First-principles data

| formula | space group | system | method | remark | result | measured |
|---|---|---|---|---|---|---|
| monoclinic ordered Cs$_2$Rb$_2$Zn$_{0.5}$Hg$_{0.5}$Bi$_2$ | C2/m | - | hybrid DFT (HSE06) | - | ΔE$_{mix}$ vs. R$\bar{3}$m Cs$_2$Rb$_2$HgBi$_2$ and R$\bar{3}$m Cs$_2$Rb$_2$ZnBi$_2$ 0.733 meV atom⁻¹ | - |
| monoclinic ordered MgBr$_{0.5}$I$_{1.5}$ | Pm | neutral I vacancy defect (site 1 of 3), 24-atom cell, μ$_i$ = μ$_i$(pure element) | r2SCAN+D3(BJ) | - | formation enthalpy 3.82 eV | - |
| PdAuCuSn2 | - | (11-20) film, about 9 Å thick (on the ordered crystal's own axes), with Sb for the outermost Sn | DFT (r2SCAN) | - | electronic density of states near the Fermi level (within about 0.2 eV) 0.332 states/eV per atom | - |
| tetragonal MnRb$_2$F$_5$ | P4/mmm | Co replacing Mn, 1 of 4 replaced | BEEF-vdW | doubtful: the moment doesn't fit the electron count, so bands are partly filled on this k-mesh | total spin magnetic moment of the cell 0.761 μB; maximum local spin moment 3.597 μB | - |
| monoclinic Zn$_9$Cu$_2$Hf$_3$ | C2/m | neutral Zn antisite on the Hf site (18-fold site), 28 atoms per supercell | BEEF-vdW | - | electronic density of states near the Fermi level (within about 0.4 eV) 0.436 states/eV per atom | - |
| rhombohedral AlLaO$_3$ | R$\bar{3}$c | Sn replacing Al, 1 of 8 replaced | DFT (PBEsol) | - | calculated maximum gap around the Fermi energy 4.055 eV; calculated E$_{gap}$ (HOMO-LUMO) 0.000 eV | undoped AlLaO3 (rhombohedral perovskite, R-3c): band gap = 5.5 eV (single crystal, 300 K, VUV optical absorption) |
| TiTaNiAu | P4mm | Co substituting for Ni, 1 in 8 | SOGGA11 | - | electronic density of states near the Fermi level (within about 0.4 eV) 0.568 states/eV per atom | - |
| MnGaB | Cmmm | - | MACE-MPA-0 (machine-learned potential) | - | bulk modulus K 159 GPa | - |
| LiBrF4 | I-4 | neutral F vacancy, 48-atom cell, from the pure elements | DFT (r2SCAN) | - | formation enthalpy 2.44 eV | - |
| (100)-oriented tetragonal PtLa$_3$Te$_2$ surface | I4/mmm | d$_{slab}$ = 6.7 Å | DFT (r2SCAN) | - | electronic density of states near the Fermi level (within about 0.2 eV) 0.782 states/eV per atom | - |
| Zr2InN | P63/mmc | Si substituting for In, 1 in 8 | r2SCAN+SOC | - | ΔE$_{sub}$ 0.38 eV | - |
| orthorhombic AgCNS | - | Bi replacing Ag, 1 of 8 replaced | hybrid DFT (HSE06) | - | calculated maximum gap around the Fermi energy 2.162 eV; calculated E$_{gap}$ (HOMO-LUMO) 2.162 eV | AgCNS (C2/c): band gap = 3.4 eV (powder, nanostructure, diffuse reflectance) |